Computed values

When CrNi3Tl2Se4 (P-4m2) is calculated with DFT (PBE), the unit-cell edge length a is 3.920 angstrom, the unit-cell edge length c is 14.10 angstrom, the crystallographic density Dx is 7.304 g/cm³, the average distance from each atom to its closest neighbor is 2.580 angstrom, the shortest Cr–neighbor distance in the first coordination shell is 2.421 angstrom and the distance from chromium to the furthest atom in its first coordination sphere is 2.772 angstrom.
We ran PET-OMat-S (machine-learned potential) on InLaN2 (#123) (under an applied pressure of 6 GPa) and found that its volume per atom is 15.6 Å³ per atom.
When ordered Sn0.5Ge0.5O (#129) is calculated with rev-vdW-DF2, the formation energy from the elements is -1.33 eV/atom.
We ran DFT (r2SCAN) on BaSe3 (P-421m) (+1.5% biaxial strain in the (001) plane) and found that its out-of-plane strain normal to (001) is -0.940 %.
We ran DFT (PBE) on NiCu2Al (P2/m) (+0.5% biaxial strain in the (001) plane) and found that its unit-cell edge length a is 4.250 angstrom, its b lattice parameter is 2.743 angstrom, its unit-cell edge length c is 4.352 angstrom, its crystallographic density Dx is 7.220 g/cm³, its average distance from each atom to its closest neighbor is 2.529 angstrom and its shortest Ni–neighbor distance in the first coordination shell is 2.529 angstrom.
When In3Sc4N7 (#166) (43% unlike-species pairs, R-3m ordering) is calculated with DFT (PBE), the formation energy from the elements is -0.93 eV/atom.
We ran DFT (PBE) on double perovskite strontium copper tungstate (under an applied pressure of 10 GPa) and found that its calculated Eg is 0.00 eV.
We ran WC on ZnCdMg2O4 (#156) (+2% isotropic strain within the (11-20) plane) and found that its volume per atom is 13.2 Å³ per atom.
When ReHfBa2O6 (#123) is calculated with DFT (PBE), the crystallographic density Dx is 8.662 g/cm³, the average distance from each atom to its closest neighbor is 2.227 angstrom, the unit-cell edge length a is 4.107 angstrom, the unit-cell edge length c is 8.358 angstrom and the mean Re-site bond distance (CN = 6) is 2.059 angstrom.
When GeSi2N4 (#6) (-1.5% isotropic strain within the (100) plane) is calculated with MACE-MPA-0 (machine-learned potential), the E_strain is 6.628 meV per atom and the average of the two in-plane principal stresses (tension taken as positive) is -6.404 GPa.
We ran DFT (PBEsol) on Na5InGe2 (P21/m) (+1.6% uniaxial strain along [100], other dimensions held) and found that its E_strain is 0.504 meV per atom and its uniaxial normal stress (compression negative) is 0.442 GPa.
We ran PET-OMAD-S (machine-learned potential) on TiSi3C4 (#156) and found that its formation energy from the elements is -0.19 eV/atom.
When ZrS2 (P-3m1) is calculated with HSE06@PBE, the calculated Eg is 1.59 eV. In experiments on it, the band gap is 1.7 eV (1T).
We ran DFT (PBE) on an isolated sheet of In3BiSe2Te4 and found that its frequency of the lowest Γ-point optical mode (negative values denote imaginary frequencies) is -40.85 cm^-1.
When MnMgSe2 (#8) (+0.5% isotropic strain within the (001) plane) is calculated with DFT (PBE), the volume per atom is 26.5 Å³ per atom.
We ran DFT (PBE) on NbTa2Si6 (#21) (-1.5% isotropic strain within the (001) plane) and found that its unit-cell edge length a is 4.735 angstrom, its b lattice parameter is 8.205 angstrom, its unit-cell edge length c is 6.635 angstrom, its crystallographic density Dx is 8.031 g/cm³, its average distance from each atom to its closest neighbor is 2.583 angstrom and its shortest Nb–neighbor distance in the first coordination shell is 2.611 angstrom.
When β-NaS (P63/mmc) (-1.5% biaxial strain in the (11-20) plane) is calculated with PBE+D3, the volume per atom is 21.6 Å³ per atom. Experiment gives unstrained NaS (R-3m) a volume of 26.23 Å³/atom (diffraction).
When an isolated sheet of CrCoS2I2 (at the lattice parameters of CoCrS2Br2) is calculated with PBEsol+U (remark: doubtful), the work function Φ is 5.20 eV.
We ran revPBE on an isolated sheet of WNbS2Se2 (both in-plane lattice constants changed by -0.8%) and found that its calculated Eg is 0.00 eV.
When GaMg3P (#221) is calculated with DFT (PBEsol), the electronic density of states near the Fermi level (within about 0.2 eV) is 0.532 states/eV per atom, the polycrystalline shear modulus in the Voigt-Reuss-Hill approximation is 20.34 GPa, the Young's modulus E in the Hill approximation is 53.05 GPa, the elastic stiffness constant C11 is 93.22 GPa, the elastic stiffness constant C12 is 21.10 GPa and the elastic stiffness constant C44 is 13.59 GPa.
We ran GFN1-xTB (tight binding) on Al2GaAs3 (#156) (+1.2% isotropic strain within the (0001) plane) and found that its E_strain is 2.441 meV per atom and its average of the two in-plane principal stresses (tension taken as positive) is 1.421 GPa.
We ran Tersoff (force field) on 6H-SiC (P63mc) (+2% biaxial strain in the (10-10) plane) and found that its E_strain is 13.52 meV per atom and its average of the two in-plane principal stresses (tension taken as positive) is 10.13 GPa.
When WSeO6 (#123) is calculated with MACE-MPA-0 (machine-learned potential), the elastic stiffness constant C44 is 55.16 GPa.
When trigonal magnesium arsenide is calculated with DFT (r2SCAN), the formation energy from the elements is -0.77 eV/atom. In the lab, Mg3As2 (phase not stated) shows a formation enthalpy of -440 kJ/mol, or -0.91 eV/atom (298 K, Knudsen effusion mass spectrometry).
When Mn2PdZn (P4/mmm) (+1.2% biaxial strain in the (001) plane) is calculated with DFT (PBEsol) (remark: not the ground state), the electronic density of states near the Fermi level (within about 0.2 eV) is 0.632 states/eV per atom, the average electron speed at the Fermi level is 4.417 10⁵ m/s, the near-EF spin polarization is -39.71 % and the highest spin moment of any atom is 3.672 Bohr magnetons.
We ran SCAN on ordered KCl0.5Br0.5 (#123) (under an applied pressure of 3 GPa) and found that its hole conductivity effective mass (directional harmonic mean) is 1.214 m₀.
When LiInO (#123) (+1.5% isotropic strain within the (001) plane) is calculated with DFT (PBEsol), the frequency of the lowest Γ-point optical mode (negative values denote imaginary frequencies) is 69.54 cm^-1.
We ran DFT (PBEsol) on IrCoV2Si8 (#160) and found that its electronic density of states near the Fermi level (within about 0.4 eV) is 0.475 states/eV per atom.
When Ru2NbTi (#225) (under an applied pressure of 15 GPa) is calculated with DFT (r2SCAN), the volume per atom is 14.3 Å³ per atom.
We ran DFT (PBEsol) on PbBaGe2O6 (#123) (at the lattice parameters of BaPbHf2O6) and found that its average distance from each atom to its closest neighbor is 2.222 angstrom and its mean Ge-site bond distance (CN = 6) is 2.067 angstrom.
We ran DFT (r2SCAN) on ordered Hg0.5Zn0.5S (#186) and found that its volume per atom is 22.6 Å³ per atom.
When Nb4CrN5 (C2/m) is calculated with PET-OMat-S (machine-learned potential), the frequency of the lowest Γ-point optical mode (negative values denote imaginary frequencies) is -39.86 cm^-1.